## L12 Pd$_3$Sn in Pm$\bar{3}$m
DFT-r2SCAN results
incompressibility: 168 GPa

## antiperovskite Ti$_3$InC in Pm$\bar{3}$m
PET-OMAD-S (machine-learned potential) results
incompressibility: 147 GPa

## FrCsIn2S4 in C2
PET-MAD-S 1.6 (machine-learned potential) results
incompressibility: 15 GPa

## K$_2$BaSnI$_6$ in R3
MACE-MPA-0 (machine-learned potential) results
incompressibility: 14 GPa

## SrCaMgTe$_3$ in C2/c
PET-OMat-S (machine-learned potential) results
incompressibility: 37 GPa

## MnTe$_2$ in P$\bar{3}$m1
DFT (LDA) results
incompressibility: 45 GPa
measured: MnTe2 (Pa-3): bulk modulus 34.6 GPa (high-pressure neutron powder diffraction)

## Ca$_3$Sb$_2$S$_4$Te$_2$ in R$\bar{3}$m
HSE06+D3(BJ) results
incompressibility: 52 GPa

## Hg2ZnSeTe2 in Cm
Stillinger-Weber (force field) results
incompressibility: 50 GPa